crystal; symmetry; system; measured; theory; result
cubic RuSe₂; Pa3̄, #205; -; -; PBEsol; "G_H 102.8 GPa; isotropic Young's modulus in the Voigt–Reuss–Hill (VRH) scheme 254.3 GPa; C11 347.1 GPa; C12 68.29 GPa; C44 83.67 GPa"
rhombohedral YOF; R-3m; -; -; PBEsol; "G_H 67.96 GPa; isotropic Young's modulus in the Voigt–Reuss–Hill (VRH) scheme 176.2 GPa; C11 240.1 GPa; C12 104.7 GPa; C13 100.9 GPa"
rock salt LaP; -; -; -; r2SCAN; "G_H 47.70 GPa; isotropic Young's modulus in the Voigt–Reuss–Hill (VRH) scheme 118.4 GPa; C11 168.9 GPa; C12 29.95 GPa; C44 36.94 GPa; ν_H 0.241"
wurtzite HgTe; P63mc; on the lattice of CdTe; unstrained HgTe (F-43m): shear modulus = 14.7 GPa, Young's modulus = 39.4 GPa (290 K, Hill average from single-crystal stiffnesses); PBEsol; "G_H 13.41 GPa; isotropic Young's modulus in the Voigt–Reuss–Hill (VRH) scheme 36.53 GPa; C11 62.95 GPa; C12 38.57 GPa; C13 29.72 GPa; C33 75.01 GPa"
trigonal InAlPSb; P3m1, #156; -; -; PET-OMAD-S (machine-learned potential); "G_H 26.60 GPa; isotropic Young's modulus in the Voigt–Reuss–Hill (VRH) scheme 69.04 GPa; C11 94.76 GPa; C12 43.47 GPa; C13 30.69 GPa; C33 113.7 GPa"
D022 TaGa₃; -; -; -; PET-OMAD-S (machine-learned potential); "G_H 57.08 GPa; isotropic Young's modulus in the Voigt–Reuss–Hill (VRH) scheme 149.7 GPa; C11 189.9 GPa; C12 145.4 GPa; C13 68.42 GPa; C33 248.7 GPa"
InSb; -; -; shear modulus = 22.1 GPa (isotropic average of measured elastic constants), Young's modulus = 61.9 GPa (zincblende, isotropic polycrystal average), C11 = 66.7 GPa (cubic, single crystal), C12 = 36.6 GPa (single crystal), C44 = 30.1 GPa (zincblende), Poisson's ratio = 0.27 (sphalerite); PET-OMAD-S (machine-learned potential); "G_H 23.38 GPa; isotropic Young's modulus in the Voigt–Reuss–Hill (VRH) scheme 60.45 GPa; C11 69.50 GPa; C12 38.23 GPa; C44 30.61 GPa; ν_H 0.293"
rhombohedral Sc₂InYN₄; R3̄m, #166; -; -; PBEsol; "G_H 120.0 GPa; isotropic Young's modulus in the Voigt–Reuss–Hill (VRH) scheme 297.7 GPa; C11 370.8 GPa; C12 109.0 GPa; C13 98.62 GPa"
trigonal Pb₂CdTe₃; P3̄m1, #164; -; -; PBEsol; "G_H 19.39 GPa; isotropic Young's modulus in the Voigt–Reuss–Hill (VRH) scheme 51.33 GPa; C11 73.02 GPa; C12 33.88 GPa; C13 38.98 GPa; C33 65.87 GPa"
cubic LiCu₂Ge; Fm3̄m, #225; -; -; PET-OMAD-S (machine-learned potential); "G_H 37.24 GPa; isotropic Young's modulus in the Voigt–Reuss–Hill (VRH) scheme 99.20 GPa; C11 111.4 GPa; C12 91.84 GPa; C44 82.95 GPa; ν_H 0.332"
alpha-cristobalite SiO₂; -; P = 3 GPa; "SiO2 (P41212) at ambient pressure: C13 = -4.4 GPa (single crystal, Brillouin scattering); SiO2 (P43212) at ambient pressure: shear modulus = 39.1 GPa (Hill average of Brillouin-scattering elastic constants), C11 = 59.4 GPa (Brillouin scattering), C12 = 3.8 GPa (Brillouin scattering); SiO2 (low cristobalite, P41212) at ambient pressure: Young's modulus = 65 GPa (296 K)"; PBEsol; "G_H 38.59 GPa; isotropic Young's modulus in the Voigt–Reuss–Hill (VRH) scheme 76.67 GPa; C11 67.28 GPa; C12 12.41 GPa; C13 4.12 GPa"
cubic BAs; -; -; shear modulus = 128 GPa (zincblende, single crystal, averaged), Young's modulus = 388 GPa (cubic, single crystal), C11 = 285 GPa (zinc blende, single crystal, surface acoustic waves and picosecond ultrasonics), C12 = 76 GPa (single crystal, 295 K, picosecond interferometry), C44 = 149 GPa (zinc blende, single crystal, 300 K, picosecond ultrasonics with literature bulk modulus); PBE; "G_H 125.1 GPa; isotropic Young's modulus in the Voigt–Reuss–Hill (VRH) scheme 285.2 GPa; C11 266.7 GPa; C12 64.47 GPa; C44 144.3 GPa"